Formula, Space group, Case, Functional, Remark, Result, experimental value
monoclinic Pt5Ge, C2/m, -, AM05, doubtful: it includes the strain energy of another functional's geometry, formation energy -0.15 eV per atom, -
triclinic RbTlSiSe3, P1, -, r2SCAN, -, static dielectric constant 11.3, -
cubic calcium scandate, Fd-3m, -, PET-MAD-S 1.6 (machine-learned potential), -, bulk modulus 137 GPa, -
orthorhombic Mg2HgZnTe4, Pmm2, (100)-plane biaxial strain: +0.8%, PBE0, -, calculated band gap 2.37 eV, -
monoclinic NaPS2, Cc, -, PBEsol, -, mean electron effective mass 0.74 electron masses, -
hexagonal ScTeH, P-6m2, -, PET-OMat-S (machine-learned potential), -, formation energy -0.93 eV per atom, -
trigonal InGeO3, P-31m, -, LDA, -, hole mass (harmonic mean over directions) 0.808 m_e; shear modulus (Hill average) 45.35 GPa; Young's modulus (Hill average) 120.3 GPa; elastic constant C11 219.9 GPa; elastic constant C12 91.92 GPa; elastic constant C13 74.06 GPa, -
Mg3Zn2Ag3, P-62m, -, PBEsol, -, volume 17.4 Å³ per atom, -
FeP, Cmcm, -, PBEsol, -, volume 10.7 Å³ per atom, FeP (Pna21): volume 11.65 Å³/atom (diffraction)
tetragonal TaAu4, I4/m, -, PBEsol, -, volume 16.9 Å³ per atom, -
rhombohedral CdAl4As4S, R3m, -, PBEsol, doubtful, mean electron effective mass 0.12 electron masses, -
monoclinic ZnSc2GeN4, Pm, -, PET-MAD-S 1.6 (machine-learned potential), -, formation energy -1.07 eV per atom, -
Li2SnGeS4, Cm, -, BEEF-vdW, -, calculated band gap 1.97 eV, -
trigonal InAl3P3As, P3m1, -, PET-MAD-S 1.6 (machine-learned potential), without LO-TO splitting, highest zone-center phonon frequency 460 cm⁻¹, -
cubic PtZnAgSb, F-43m, -, r2SCAN, -, density 11.36 g/cm³; mean distance to the nearest neighbour 2.854 Å; lattice constant a 6.592 Å; mean distance from the Zn site to its 8 nearest neighbours 2.854 Å, -
trigonal Mg2CdZn3S6, P3m1, -, DD-RSH-CAM, -, calculated smallest direct gap 2.389 eV, -
orthorhombic Ba3CaTe4, Cmmm, (001)-plane biaxial strain: +2%, HSE06, -, calculated band gap 2.26 eV, -
PbSiGe2, C2/m, +3% uniaxial strain along [010], PET-OMat-S (machine-learned potential), -, lowest optical phonon at the zone centre (negative if imaginary) 28.82 cm⁻¹, -
monoclinic InGaTe2, Cm, -, HSE06, -, mean distance from Ga to its 4 nearest neighbours 2.642 Å, -
trigonal Cs2LiAlH6, P-3m1, -, PBEsol, -, formation energy -0.33 eV per atom, -
tetragonal Ra2MgF6, I4/mmm, -, OFR2, -, volume 15.3 Å³ per atom, -
KAlS3, Cmc21, -, PBE0-1/3, -, calculated band gap 2.05 eV, -
hexagonal Zr6ZnP2, P-62m, -, PBEsol, -, calculated band gap 0.00 eV, -
Hf3Sc5In, Imm2, -, MACE-MPA-0 (machine-learned potential), -, shear modulus (Hill average) 40.07 GPa; Young's modulus (Hill average) 100.4 GPa; highest zone-centre vibration of the computed cell 194.9 cm⁻¹; energy of mixing from Sc8In and Hf8In in the I4/mmm structure 29.00 meV/atom; Poisson's ratio (Hill average) 0.253; longitudinal speed of sound in a polycrystal 4.147 km/s, -
orthorhombic bismuth metasilicate, Cmc21, -2% uniaxial strain parallel to [100], optB88-vdW, -, volume 14.3 Å³ per atom, -
Na2BaSiS4, I-42m, -, r2SCAN, without LO-TO splitting, highest zone-center phonon frequency 504 cm⁻¹, -
tetragonal TiGaN2, P4/mmm, -, PBEsol, -, density of states within about 0.4 eV of the Fermi level 0.343 states/eV per atom; shear modulus (Hill average) 139.4 GPa; Young's modulus (Hill average) 350.1 GPa; highest zone-centre vibration of the computed cell 580.2 cm⁻¹; Poisson's ratio (Hill average) 0.256; longitudinal speed of sound in a polycrystal 8.206 km/s, -
monoclinic MgCu2SiSeTe3, Cm, (001)-plane biaxial strain: +1.5%, BLYP, -, "energy relative to the unstrained cell 2.238 meV/atom; mean in-plane stress, positive in tension 0.837 GPa", -
hexagonal NbW4VC6, P-6m2, -, rMS-RPBEl, -, density of states within about 0.4 eV of the Fermi level 0.423 states/eV per atom, -
tetragonal Ti3CuAl2, P4/mmm, -, optPBE-vdW, without LO-TO splitting, highest zone-center phonon frequency 309 cm⁻¹, -
tetragonal magnesium germanide, P4/nmm, -, vdW-DF3-opt2, -, volume 20.4 Å³ per atom, -
tetragonal potassium lanthanum fluoride, P4/mmm, -, r2SCAN, -, lowest optical phonon at the zone centre (negative if imaginary) 124.0 cm⁻¹; mean lattice thermal conductivity at 300 K 5.123 W/(m K); lattice thermal conductivity across the c axis at 300 K 6.339 W/(m K); lattice thermal conductivity along the c axis at 300 K 2.690 W/(m K); mean lattice thermal conductivity at 300 K with a single isotope of each element 5.128 W/(m K), -